Simulation summary

HSE06+D3(BJ) run on ZrSSe (Pmn2₁), neutral point defect Vac_S (site 2 of 2), 24-atom cell (remark: doubtful: the moment doesn't fit the electron count, so bands are partly filled on this k-mesh) finished: theoretical max. energy gap near E_F = 0.421 eV, theoretical occupied-unoccupied gap = 0.000 eV, M_tot per cell = 1.5 Bohr magnetons, highest spin moment of any atom = 0.199 Bohr magnetons [lab value: undoped ZrSSe (alloy, P-3m1): band gap = 1.32 eV (optical absorption)]
LDA run on Fe2Pd5 (P-1), Mn substituting for Fe, 1 in 8 finished: average DOS within approximately ±0.4 eV of the Fermi level = 0.850 states/eV per atom, spin polarization near E_F = -51.35 %, M_tot per cell = 32.46 Bohr magnetons, highest spin moment of any atom = 3.736 Bohr magnetons
LDA run on CaSi₃ (calcium silicide) (I4/mmm), point defect Al_Si (site 2 of 2), 1 in 48 (remark: doubtful: it includes the strain energy of another functional's geometry) finished: energy of substitution = -0.07 eV
PBEsol run on RuSeTe (P21/c), P substituting for Te, 1 in 8 finished: theoretical max. energy gap near E_F = 0.392 eV, theoretical occupied-unoccupied gap = 0.000 eV
HSE06 run on BaN3Cl (P21/m), (010) surface, 8.9 Å film finished: E_vac − E_CBM = 1.07 eV
MS-B86bl run on W4Mo (I4/m), (100) surface, 10.6 Å film finished: average DOS within approximately ±0.2 eV of the Fermi level = 0.705 states/eV per atom
r2SCAN run on Co-Pt-Ni compound CoPt₂Ni₃ (P3̄m1) finished: theoretical bandgap = 0.00 eV
PBEsol run on Mg-Sc-Ag-Zn compound Mg₂Sc₂Ag₃Zn (P4̄m2) finished: bulk elastic modulus = 81 GPa
HSE06 run on Rb5CoTeO2 (P4/mmm), Ba substituting for Rb (10-fold site), 1 in 20 (remark: doubtful) finished: theoretical max. energy gap near E_F = 1.386 eV, M_tot per cell = 9 Bohr magnetons
PET-OMAD-S (machine-learned potential) run on magnesium metavanadate (MgV₂O₆) (C2/m) finished: volume per atom = 13.1 Å3/atom [lab value: volume = 11.28 Å³/atom (diffraction)]
HISS run on Si₂CSn (100) surface (Fmm2), 12.8 Å film (remark: doubtful: it includes the strain energy of another functional's geometry) finished: surface energy per unit area = 1.14 J m⁻²
PBEsol run on Co-Pt-Ni compound Co₂PtNi₂ (R3̄m), (101̄1) facet, 6.7 Å film finished: magnetization M = 1.09 Bohr magnetons per atom
HISS run on TaWCN (112̄0) surface (P6̄m2), 4.4 Å film finished: theoretical bandgap = 0.00 eV
r2SCAN run on LaPdSi (lanthanum palladium silicide) (P2₁3), point defect Ba_La, 12.5% Ba finished: average DOS within approximately ±0.4 eV of the Fermi level = 0.510 states/eV per atom
HSE12s run on SrSnS₂ (strontium tin sulfide) (P2₁/m), (010) facet, 4.1 Å film finished: E_vac − E_VBM = 4.85 eV
r2SCAN run on Sr-Ni-Sn compound SrNi₄Sn₂ (I4/mcm), (101) facet, 10.9 Å film finished: average DOS within approximately ±0.2 eV of the Fermi level = 0.719 states/eV per atom